crystal, symmetry, case, functional, remark, result, measured
InZnPdBa, No. 160, lattice parameters set to BaAuZnIn values, DFT-PBEsol, without LO-TO splitting, ω_max(Γ) 169 cm^-1, -
ordered PbSnSe0.5Te1.5, No. 160, +0.5% biaxial strain parallel to (0001), MACE-MPA-0 (machine-learned potential), -, V/N 33.0 Å^3/atom, -
ScGaAu2O6, P2/m, -, r2SCAN+rVV10, -, computed band gap E_g 1.31 eV, -
Cu4ScMg, No. 216, -, PET-OMat-S (machine-learned potential), -, E_f -0.23 eV per atom, -
orthorhombic MgSiN2, -, +0.8% biaxial strain parallel to (001), DFT-r2SCAN, -, ε_s 8.5, unstrained MgSiN2 (Pna21): static permittivity = 10 (powder)
PbLi3, No. 225, under an applied pressure of 3 GPa, r2SCAN+D3(BJ), -, computed band gap E_g 0.00 eV, -
ZrTa2Mg, No. 99, -, r2SCAN-L, -, E_f 0.17 eV per atom, -
HfGeN2O, No. 107, -, MS0, -, V/N 15.1 Å^3/atom, -
InGaAlVAs4, Pm, -, DFT-HSE06, doubtful, electron effective mass m* 1.61 m_0, -
Al2PSb, R3m, "+2.25% uniaxial strain along [0001], other dimensions held", DFT-r2SCAN, -, computed direct band gap 0.915 eV, -
Ga2Au5Ag, No. 139, -, DFT-r2SCAN, -, E_f -0.04 eV per atom, -
GaNb8, No. 69, -, DFT-PBEsol, -, Debye characteristic temperature from elastic data 318.8 K, -
NaP3, No. 166, -, HSE06@PBE, -, computed band gap E_g 1.26 eV, -
Mn2Ge, No. 194, -, rev-vdW-DF2, -, computed band gap E_g 0.00 eV, -
IrNiRu2Sr2As4, No. 21, -3.6% biaxial strain parallel to (010), HISS, -, D(E) averaged from about 0.2 eV below to about 0.2 eV above E_F 0.274 states/eV per atom; strain energy 36.03 meV/atom; ⟨σ_∥⟩ (tension positive) -8.592 GPa, -
V2MoC2, No. 166, -, PET-OMAD-S (machine-learned potential), -, wavenumber of the lowest-lying optical phonon at the Brillouin zone centre (negative if imaginary) 156.4 cm^-1, -